We ran hybrid DFT (HSE06) on HgIn2S4 (#227) and found that its computed bandgap energy is 1.45 eV. As measured, it has a band gap of 1.67 eV (10 K, optical transmission).
When NiWO4 (#13) is calculated with optB88-vdW, the volume is 10.7 Å3/atom. Experimentally, it has a volume of 10.65 Å³/atom (diffraction).